Simulation summary

[DFT-r2SCAN] Be5STe4 (space group R3m), +1% biaxial strain in the (10-10) plane (remark: without LO-TO splitting): top zone-centre optical mode = 573 cm⁻¹
[DFT-r2SCAN] TiGeO4 (space group Cmmm), +1.5% uniaxial strain along [001]: lowest optical phonon frequency at Γ (imaginary shown as negative) = 131.7 cm⁻¹, direction-averaged lattice contribution to the thermal conductivity at room temperature = 20.62 W/(m K), average lattice thermal conductivity of the isotopically pure crystal at room temperature = 20.96 W/(m K)
[DFT-HSE06] CsCl-type CoSi, shear strain of +2.25% between the [001] and [110] directions (remark: without LO-TO splitting): top zone-centre optical mode = 302 cm⁻¹ [experimental value: unstrained CoSi (B20 cubic, P213): highest zone-centre phonon 423.4 cm⁻¹ (single crystal, 40 K, inelastic neutron scattering)]
[DFT-PBEsol] Cs₂PbCl₂At₂ (space group I4/mmm), +2% [110] uniaxial strain (remark: without LO-TO splitting): top zone-centre optical mode = 125 cm⁻¹